Simulation summary

PBEsol run on LiPSe₂ (No. 9) finished: electron effective mass m* = 0.39 m₀
PBEsol run on ScVSn₂ (No. 31), no spin finished: length of lattice vector a = 4.137 Å, b-axis length = 7.180 Å, unit-cell parameter c = 5.470 Å, crystal density = 6.813 g/cm3, mean distance to the closest neighbouring atom = 2.741 Å
PBE+D3(BJ) run on CsSnBr₂I (No. 38) finished: calculated energy band gap = 0.3 eV; vs lab value: CsSnBr2I (phase not stated): optical gap = 1.65 eV (Tauc plot)
HSE06@PBE run on W₂SSe₃, two-dimensional structure, +1.6% uniaxial strain in its plane, at right angles to a shortest lattice vector finished: calculated energy band gap = 2.0 eV
WC run on BaSrO₂ (No. 166), P2/m order (remark: doubtful: it includes the strain energy of another functional's geometry) finished: energy relative to the ordered R3̄m structure = -0.008 meV/atom
PBE run on OsAgS3 (R3c) finished: length of lattice vector a = 6.293 Å, unit-cell parameter c = 15.93 Å, crystal density = 7.192 g/cm3, mean distance to the closest neighbouring atom = 2.352 Å, shortest Ag nearest-neighbour distance = 2.506 Å, longest Ag bond length in the first coordination shell = 2.608 Å
PBE run on NaCu₃Ru₂S₆ (No. 12), +1.12% shear strain between [100] and [010] finished: mean distance to the closest neighbouring atom = 2.236 Å, shortest Na nearest-neighbour distance = 2.800 Å, longest Na bond length in the first coordination shell = 2.871 Å
PBE0@PBE run on ferroelectric LiTaO₃, -1% biaxial strain in the (0001) plane finished: calculated energy band gap = 6.3 eV; vs lab value: unstrained LiTaO3 (R3c): band gap = 4.7 eV
revPBE run on GeFe2O4 (Fd-3m) finished: magnetization M = 1.1 μ_B/atom
r2SCAN run on ScGaAl₂As₄ (No. 139) finished: calculated energy band gap = 0.0 eV
SevenNet-l3i5 (machine-learned potential) run on VFe₃N (No. 221) finished: lowest zone-center optical phonon frequency (negative if imaginary) = -123.7 1/cm
PBE+D3(BJ) run on SnOS (No. 129) finished: atomic volume = 16 Å³ per atom
WC run on In3AlN4 (R3m) finished: atomic volume = 14 Å³ per atom
LDA run on Mo₂Se₃Te (No. 44), -1.5% biaxial strain in the (010) plane finished: calculated energy band gap = 0.8 eV; vs lab value: Mo2Se3Te (alloy, P63/mmc): optical gap = 1.42 eV (1 layer, photoluminescence peak)
AM05 run on MnS₂ (No. 58), -1.5% uniaxial strain along [100] finished: density of states within about 0.2 eV of the Fermi energy = 0.292 states/eV per atom, largest atomic spin magnetic moment = 1.092 μ_B, strain energy per atom = 2.564 meV/atom, tension-positive uniaxial stress = -3.911 GPa; vs lab value: unstrained MnS2 (Pa-3): ordered moment = 5 μB (for Mn, 4.2 K)
MACE-MPA-0 (machine-learned potential) run on TiHf2NbO8 (P2) finished: atomic volume = 13 Å³ per atom